1. trigonal In2AlP2As (P3m1), +3% (0001) biaxial strain, out-of-plane dimension fixed: LDA electron effective mass 0.03 m₀
2. SnSi4Ge5 (I-4m2): LDA calculated lowest direct band-gap energy E_dir 0.210 eV
3. ZnHgBr4 (zinc mercury bromide), ultrathin sheet, +1.2% in-plane biaxial strain: LDA reciprocal of the direction-averaged inverse hole effective mass 0.783 m₀
4. orthorhombic NbRh intermetallic (Pmma), uniaxially strained by +1% along [010]: r2SCAN V/N 15.8 A^3/atom; vs experiment: unstrained NbRh (Pmma): volume 15.25 Å³/atom (diffraction)